Simulation summary

DFT (PBEsol) predicts that Ti2AlO4 (space group Fd-3m, no. 227) (at a pressure of 9 GPa) has a lattice constant a of 8.168 Å, a ρ_calc of 4.552 g/cc and an average nearest-neighbor distance of 1.832 Å.
r2SCAN+rVV10 gives In2B3N3As2 (space group R3m, no. 160) (at a pressure of 3 GPa) a lattice constant a of 2.985 Å, a c of 48.41 Å, a ρ_calc of 6.051 g/cc, an average nearest-neighbor distance of 1.810 Å, a shortest B–X distance (X in the first shell) of 1.497 Å and a maximum first-shell bond length around boron of 1.802 Å.
PBE+U gives Cr2VO5 (space group Cmcm) a lattice constant a of 3.850 Å, a lattice parameter b of 9.705 Å and a c of 9.838 Å.
Measurements on LaNiSn (Pnma) find c = 7.552 Å (polycrystal, Debye-Scherrer X-ray diffraction, on the paper's own axes). DFT (PBE) predicts that LaNiSn (space group Pnma, no. 62) has a lattice constant a of 7.811 Å, a lattice parameter b of 4.742 Å and a c of 7.325 Å.
DFT (PBE) gives Li6SiWTe8 (space group P-42m) (-0.8% biaxial strain in the (001) plane) a lattice constant a of 6.618 Å, a c of 13.15 Å, a ρ_calc of 3.674 g/cc, an average nearest-neighbor distance of 2.630 Å, a shortest Te–X distance (X in the first shell) of 2.554 Å and a maximum first-shell bond length around tellurium of 2.859 Å.
DFT (PBE) gives AlIn2GaN2As2 (space group P2, no. 3) (-0.8% strain applied along the [010] axis) a lattice constant a of 5.324 Å, a lattice parameter b of 5.308 Å, a c of 5.416 Å, a ρ_calc of 5.471 g/cc, an average nearest-neighbor distance of 2.182 Å and a shortest In–X distance (X in the first shell) of 2.326 Å.
Experiment gives Cu2HgSiTe4 (stannite, I-42m) at ambient pressure a = 6.092, c = 11.831 Å (300 K). Experiment gives Cu2HgSiTe4 (tetragonal, I-42m) at ambient pressure a density of 6.5416 g/cm³ (calculated from X-ray cell). DFT (PBEsol) predicts that Cu2HgSiTe4 (space group I-42m, no. 121) (at a pressure of 4 GPa) has a lattice constant a of 5.983 Å, a c of 11.51 Å, a ρ_calc of 6.980 g/cc, an average nearest-neighbor distance of 2.527 Å and an average distance from the Hg site to its 4 nearest neighbors of 2.767 Å.
Measurements on CaCu5 (P6/mmm) find a = 5.092, c = 4.086 Å (D2d). DFT (PBEsol) gives CaCu5 (space group P6/mmm) a lattice constant a of 5.031 Å, a c of 3.983 Å, a ρ_calc of 6.805 g/cc and an average nearest-neighbor distance of 2.538 Å.